First-principles data

DFT (PBEsol) run on PbAl2ZrO6 in I-42m, external pressure of 20 GPa finished: volume per atom = 9.5 Å³ per atom
PBE+D3(BJ) run on B1 YN finished: volume per atom = 14.4 Å³ per atom; vs experiment: volume 14.50 Å³/atom (diffraction)
DFT (PBEsol) run on FeCoPdCu in Pmmm finished: volume per atom = 12.1 Å³ per atom
DFT (LDA) run on InAlPBi in R3m, -1.5% biaxial strain in the (0001) plane finished: volume per atom = 27.0 Å³ per atom
MACE-MPA-0 (machine-learned potential) run on TlHg3O2 in Pmma (remark: doubtful: it relaxed to a cell whose proportions differ from the given one's by over 8%) finished: volume per atom = 22.9 Å³ per atom
DFT (PBE) run on Bi2ScAlO6 in P4/mmm finished: volume per atom = 12.3 Å³ per atom
DFT (PBE) run on B2 CoAl in Pm-3m, +0.5% biaxial strain in the (001) plane finished: volume per atom = 11.7 Å³ per atom
DFT (LDA) run on TlGa2As3 in I-4m2 finished: volume per atom = 24.5 Å³ per atom
DFT (r2SCAN) run on InGaTe3 in P6_3/mmc finished: volume per atom = 32.2 Å³ per atom
RPBE run on δ-TiN, +1% equibiaxial strain in (110) finished: volume per atom = 9.9 Å³ per atom; vs experiment: unstrained TiN (Fm-3m): volume 9.51 Å³/atom (diffraction)
DFT (PBEsol) run on CuNiSeTe in R3m finished: volume per atom = 17.1 Å³ per atom
PET-MAD-S 1.6 (machine-learned potential) run on ordered Cd0.2Zn0.8S in R3m, +0.75% [0001] uniaxial strain finished: volume per atom = 20.7 Å³ per atom
DFT (r2SCAN) run on Zn4SiGe3N8 in P1, -2.4% [010] uniaxial strain finished: volume per atom = 11.5 Å³ per atom
Buckingham (force field) run on TiO2 in P3_221, +0.8% [1-100] uniaxial strain finished: volume per atom = 21.4 Å³ per atom; vs experiment: unstrained TiO2 (P42/mnm): volume 10.39 Å³/atom (300 K, diffraction)
DFT (PBE) run on HfGeO4 in P-4m2 finished: volume per atom = 10.9 Å³ per atom; vs experiment: HfGeO4 (I41/a): volume 10.34 Å³/atom (diffraction)
DFT (LDA) run on Y3ScCu4 in Im-3m finished: volume per atom = 18.5 Å³ per atom